Simulation summary

Compound	Symmetry	Case	Functional	Remark	Result	expt.
CsCl-type AgLi	-	-	PBE	-	V/N 16 Å³/atom	volume 15.90 Å³/atom (diffraction)
SnPbY6	P4/mmm, no. 123	-	r2SCAN	-	V/N 29 Å³/atom	-
Cd3Se2Te	Immm, no. 71	-	PBEsol	-	formation energy per atom -0.4 eV/atom	-
HgCd5S3Te3	P3m1, no. 156	-	PBEsol	-	V/N 29 Å³/atom	-
VTa3S10	Amm2, no. 38	-	AM05	-	formation energy per atom -0.5 eV/atom	-
W2NbCN2	Cm, no. 8	(001) plane strained biaxially by +1.5%	rev-vdW-DF2	-	DOS within ~0.2 eV of EF 0.310 states/eV per atom; strain-induced change in total energy 10.29 meV per atom; average in-plane stress (σxx + σyy)/2 (tensile > 0) 10.21 GPa	-
SnGeTe2	R-3m, no. 166	(0001)-plane biaxial strain: +3.6%, cell clamped out of plane	PBE	doubtful: the gap is so narrow that the bands may be crossed or inverted	calculated VBM–CBM gap 0.1 eV	-
TaGaAs2Br2	Pm, no. 6	external pressure of 1.5 GPa	PET-MAD-S 1.6+D3(BJ) (machine-learned potential)	-	V/N 22 Å³/atom	-
PbSnO2	P4mm	-	rev-vdW-DF2	-	elastic stiffness coefficient c33 28.95 GPa; elastic stiffness coefficient c44 23.13 GPa; Poisson's ratio from the Hill-averaged bulk and shear moduli 0.268	-
L10 PtCo	P4/mmm, no. 123	-	PBE	-	V/N 13 Å³/atom	volume 13.34 Å³/atom (diffraction)
PbTiO3	R3m	-1% uniaxial strain along [0001]	MACE-MPA-0 (machine-learned potential)	-	V/N 13 Å³/atom	unstrained PbTiO3 (P4mm): volume 12.62 Å³/atom (298 K, diffraction)
InAu	Pm-3m, no. 221	-	rSCAN	doubtful: it includes the strain energy of another functional's geometry	formation energy per atom -0.1 eV/atom	InAu (phase not stated): formation enthalpy -10.8 kcal/mol (298.15 K)